Task: estimate the r2SCAN+D3(BJ) result for strontium platinum hydride (Sr2PtH4) (I4/mmm, #139) (-2% biaxial strain in the (001) plane).
Answer: volume per atom 14 Å^3/atom

Q: What does MS0 give for Pb8S3SeTe4 (R-3m, #166)?
A: The calculated lowest direct band-gap energy E_dir is 0.700 eV.

Measurements on unstrained RuB2 (Pmmn) find a volume of 8.97 Å³/atom (diffraction).
Q: What does MACE-MPA-0 (machine-learned potential) give for RuB2 (Pmmn) (-1% biaxial strain in the (100) plane)?
A: The volume per atom is 9 Å^3/atom.

Task: estimate the DFT-PBEsol result for GaAl4N2As3 (R3m, #160) (-0.75% biaxial strain in the (0001) plane).
Answer: volume per atom 17 Å^3/atom

Task: estimate the MEAM (force field) result for Ti5Pd intermetallic (Cmmm, #65) (+3% uniaxial strain along [100]).
Answer: volume per atom 17 Å^3/atom

Q: What does DFT-PBEsol give for GaAl5N5P (P3m1, #156) (+3% biaxial strain in the (0001) plane, other dimensions held)?
A: The average DOS within approximately ±0.4 eV of the Fermi level is 0.062 states/eV per atom, the total energy per atom referenced to zero strain is 24.01 meV per atom and the average in-plane stress (σxx + σyy)/2 (tensile > 0) is 10.10 GPa.

Experiment gives N2 (Pa-3) an optical gap of 8.5 eV (film, 6 K, VUV absorption).
Q: What does r2SCAN+rVV10 give for alpha-N (Pa-3) (at 1.5 GPa)?
A: The calculated lowest direct band-gap energy E_dir is 7.342 eV.

Q: What does MS1 give for TiCu3Al2 intermetallic (P4/mmm, #123) (remark: doubtful: it includes the strain energy of another functional's geometry)?
A: The formation energy from the elements is -0.3 eV/atom.

Task: estimate the hybrid DFT (HSE06) result for CoNi3In4 intermetallic (Im-3m, #229).
Answer: lowest zone-centre optic mode frequency (negative when imaginary) 75.00 cm^-1

Q: What does mBJ give for MgCu2SiS2Se2 (Fmm2)?
A: The harmonic average of the effective mass of holes over crystal directions is 0.803 m0.

Task: estimate the HISS result for zirconium scandium gallium carbide (Zr6ScGa2C3) (C2/m, #12).
Answer: calculated band gap 0.0 eV

Q: What does DFT (LDA) give for GeSb4Se7 (P-3m1) (+4.5% shear strain between [1-100] and [0001]) (remark: doubtful: the k-points may have missed a band edge, or a crossing of bands)?
A: The calculated lowest direct band-gap energy E_dir is 0.376 eV.

Q: What does hybrid DFT (HSE06) give for ScS (P63/mmc) (remark: without LO-TO splitting)?
A: The top zone-centre optical mode is 313 cm^-1.

Q: What does DFT (r2SCAN) give for germanium diselenide (Pa-3, #205)?
A: The volume per atom is 25 Å^3/atom.

Task: estimate the DFT-PBEsol result for Nb5Pt intermetallic (Cmmm, #65).
Answer: bulk modulus K 207 GPa

Q: What does SG4 give for magnesium cadmium mercury telluride (MgCd2HgTe4) (P-42m, #111) (at 4 GPa) (remark: without LO-TO splitting)?
A: The top zone-centre optical mode is 286 cm^-1.

Task: estimate the DFT-PBEsol result for Zn2BiSbO6 (R-3, #148) (remark: doubtful: two programs disagree under PBEsol).
Answer: lowest zone-centre optic mode frequency (negative when imaginary) 41.73 cm^-1

Task: estimate the hybrid DFT (HSE06) result for barium strontium tin oxide (BaSr2SnO) (P4/mmm, #123).
Answer: bulk modulus K 44 GPa

Task: estimate the PET-MAD-S 1.6 (machine-learned potential) result for ordered AlAs0.5Sb0.5 (P-4m2, #115).
Answer: G_VRH 33.23 GPa, Hill-averaged Young's modulus 83.66 GPa, C11 107.3 GPa, C12 22.72 GPa, C13 42.82 GPa and C33 88.90 GPa

Task: estimate the hybrid DFT (HSE06) result for ordered CdSe0.6Te0.4 (Imm2, #44).
Answer: longest Cd bond length in the first coordination shell 2.839 Å

Q: What does hybrid DFT (HSE06) give for AlGa4N4P (Cm)?
A: The calculated band gap is 0.8 eV.

Q: What does MACE-MPA-0 (machine-learned potential) give for lanthanum manganese cobalt silicide (La2MnCoSi6) (Amm2, #38) (-1.5% biaxial strain in the (001) plane)?
A: The total energy per atom referenced to zero strain is 4.467 meV per atom and the average in-plane stress (σxx + σyy)/2 (tensile > 0) is -2.841 GPa.

Task: estimate the hybrid DFT (HSE06) result for strontium iron antimonide (SrFe2Sb2) (P-3m1, #164) (remark: doubtful: it relaxed to a cell whose proportions differ from the given one's by over 8%).
Answer: average DOS within approximately ±0.2 eV of the Fermi level 0.341 states/eV per atom, degree of spin polarisation around EF -3.20 %, C11 37.38 GPa, C12 37.21 GPa, C13 39.70 GPa and C33 96.30 GPa

Q: What does OFR2 give for WNi4 intermetallic (I4/m, #87) (+2% uniaxial strain along [100])?
A: The average DOS within approximately ±0.2 eV of the Fermi level is 0.902 states/eV per atom, the total energy per atom referenced to zero strain is 2.472 meV per atom and the applied uniaxial stress (σ > 0 for tension) is 3.937 GPa.

Q: What does DFT (LDA) give for YScCu2 intermetallic (Fm-3m, #225)?
A: The average DOS within approximately ±0.2 eV of the Fermi level is 0.627 states/eV per atom and the Fermi-surface average of vF is 4.489 10⁵ m/s.

Experiment gives unstrained LaFeO3 (orthorhombic perovskite, Pnma) a saturation moment per atom of 0.0088 μB (single crystal, in a saturating field, weak ferromagnetic moment of canted antiferromagnet).
Task: estimate the vdW-DF-C09 result for rhombohedral LaFeO3 (R-3c) (+2.4% biaxial strain in the (0001) plane).
Answer: total magnetic moment per atom 0.8 μB/atom

Q: What does DFT (r2SCAN) give for NaCdTeI (R3m)?
A: The volume per atom is 32 Å^3/atom.

Task: estimate the r2SCAN+SOC result for NbTi5C6 (P-3m1).
Answer: volume per atom 10 Å^3/atom

Q: What does rVV10 give for manganese zinc sulfide (MnZnS2) (P-4m2, #115)?
A: The total magnetic moment per atom is 0.0 μB/atom.

Task: estimate the SevenNet-l3i5 (machine-learned potential) result for K2Pt3Se4 (Fmmm).
Answer: formation energy from the elements -0.7 eV/atom

Q: What does DFT (r2SCAN) give for cesium calcium phosphide (CsCaP) (P4/nmm, #129) (+1% biaxial strain in the (001) plane)?
A: The lowest zone-centre optic mode frequency (negative when imaginary) is 48.30 cm^-1, the average ε∞ is 5.260, the long-wavelength index of refraction (isotropic average) is 2.293 and the birefringence Δn (ne − no) is -0.059.

Q: What does DFT (r2SCAN) give for Sr2CuZn (R3m) (remark: without LO-TO splitting)?
A: The top zone-centre optical mode is 168 cm^-1.